Compound	Symmetry	System	Method	Remark	Result	lab value
Sc2InGaS6	Cm	-1% biaxial strain in the (001) plane	DFT (LDA)	-	hole mass (harmonic mean over directions) 0.614 m_e	-
cubic cadmium thiogallate	No. 227	uniaxially strained by -2.4% along [001]	DFT (PBEsol)	-	calculated smallest direct gap 1.589 eV	unstrained CdGa2S4 (thiogallate, I-4): smallest direct gap 3.25 eV (300 K, forbidden transition, optical)
cubic perovskite lead metastannate	-	-	HSE06@PBE	-	calculated band gap 2.7 eV	PbSnO3 (Fd-3m): band gap 2.8 eV (powder, UV-vis diffuse reflectance)
orthorhombic Al2CsGe2La	No. 25	biaxially strained by -1.2% in the (001) plane	DFT (PBE)	-	lattice constant a 4.301 Å; lattice constant b 4.960 Å; lattice constant c 7.757 Å; density 4.726 g/cm³; mean distance to the nearest neighbour 2.813 Å; shortest distance from Al to its first shell of neighbours 2.442 Å	-
monoclinic C2HfSi	No. 8	biaxially strained by -3% in the (001) plane	PET-MAD-S 1.6 (machine-learned potential)	-	energy relative to the unstrained cell 31.40 meV/atom; mean in-plane stress, positive in tension -14.65 GPa	-
stannite-type CCdTS	-	biaxially strained by +1.2% in the (001) plane	DFT (r2SCAN)	-	volume 21 Å³/atom	-
Na2CuVF6	P21/c	-	PBE+U	-	formation energy -2.7 eV/atom	-
trigonal ordered W0.5Mo0.5STe	No. 156	+1.5% biaxial (0001) strain at constant perpendicular cell length	PBE0@PBE	-	calculated smallest direct gap 2.434 eV	-
Pb4SSe2Te	C2/m	+2% uniaxial strain along [010]	DFT (PBEsol)	-	calculated band gap 0.2 eV	-
tetragonal K3Nb2O9Ta	No. 123	+2.25% shear deformation between [001] and [110]	SevenNet-0 (machine-learned potential)	-	energy relative to the unstrained cell -1.281 meV/atom; shear stress 1.824 GPa	-
cubic dipotassium sodium hexafluoroaluminate	No. 225	biaxially strained by -2.25% in the (111) plane	DFT (r2SCAN)	-	static dielectric constant 6	-
molybdenum diselenide	-	isolated sheet, +3% in-plane biaxial strain	DFT (PBE)	-	ionization potential 5.4 eV	-
trigonal ordered GaTe0.25Se0.75	No. 156	-	r2SCAN+rVV10	without LO-TO splitting	highest zone-center phonon 306 cm-1	-
orthorhombic Ba3O12PbSn4	No. 25	-	DFT (PBE)	-	electron effective mass 0.34 m_e	-
trigonal Cd2ClSb	No. 156	-	DFT (PBE)	-	volume 31 Å³/atom	-
patrónite (vanadium tetrasulfide)	-	-	r2SCAN+D3(BJ)	-	formation energy -0.7 eV/atom	-
orthorhombic Se4SnTi	No. 74	-	DFT (PBEsol)	-	formation energy -0.7 eV/atom	-
ScSbSe2Te	R3m	-0.8% biaxial strain in the (0001) plane	PBE+D3(BJ)	-	lattice constant a 3.946 Å; lattice constant c 57.98 Å; density 5.763 g/cm³; mean distance to the nearest neighbour 2.810 Å; shortest distance from Se to its first shell of neighbours 2.635 Å; longest distance from Se to its first shell of neighbours 2.968 Å	-
B2 RuZr	No. 221	biaxially strained by +1.2% in the (001) plane	DFT (LDA)	-	volume 17 Å³/atom	unstrained RuZr (Pm-3m): volume 17.21 Å³/atom (diffraction)
TiHfCN	P3m1	-	PET-OMat-S (machine-learned potential)	-	shear modulus (Hill average) 60.85 GPa; Young's modulus (Hill average) 166.5 GPa; elastic constant C11 382.3 GPa; elastic constant C12 130.0 GPa; elastic constant C13 70.77 GPa; elastic constant C33 601.5 GPa	-
orthorhombic GeO4Ti	No. 65	biaxially strained by +1% in the (010) plane	DFT (PBE)	-	calculated band gap 1.3 eV	-
rhombohedral ordered MgSn0.5Ge0.5O3	No. 146	uniaxially strained by +2% along [11-20]	DFT (PBE)	-	volume 11 Å³/atom	-
huntite-type YFe3B4O12	R32	-	PBE+U	-	lattice constant a 9.624 Å; lattice constant c 7.657 Å	-
orthorhombic ordered Mg0.25Cd0.25Hg0.5S	No. 25	-	PET-MAD-S 1.6 (machine-learned potential)	-	volume 25 Å³/atom	-
cubic ordered Al0.75In0.25P	No. 215	in the unit cell of InGa3P4	DFT (PBEsol)	-	lowest optical phonon at the zone centre (negative if imaginary) 89.52 cm⁻¹; mean electronic relative permittivity 8.911; long-wavelength refractive index (mean over directions) 2.985; birefringence (extraordinary less ordinary index) 0.000	-
tetragonal O9Pb2SnZr3	No. 123	-	DFT (PBE)	-	calculated smallest direct gap 2.151 eV	-
tetragonal ordered Mg0.5Cd0.25Zn0.25O	No. 123	-	DFT (LDA)	without LO-TO splitting	highest zone-center phonon 587 cm-1	-
tetragonal Ba2O6SnTi	No. 123	+2.4% strain along [001], no Poisson relaxation	DFT (r2SCAN)	doubtful	hole mass (harmonic mean over directions) 1.489 m_e	-
FePtNi6	P4/mmm	+1.5% biaxial strain in the (001) plane	DFT (PBEsol)	-	volume 11 Å³/atom	-
HfIrSi2	Pmn21	-	PET-MAD-S 1.6 (machine-learned potential)	-	shear modulus (Hill average) 63.15 GPa; Young's modulus (Hill average) 168.7 GPa	-
trigonal CoNiSi6Ti	No. 156	-	LDA (VWN)	-	density of states within about 0.2 eV of the Fermi level 0.272 states/eV per atom	-
Mn3Co3Pt2	P4mm	+2% biaxial strain in the (001) plane, other dimensions held	DFT (r2SCAN)	not the ground state; doubtful	energy relative to the unstrained cell 11.07 meV/atom	-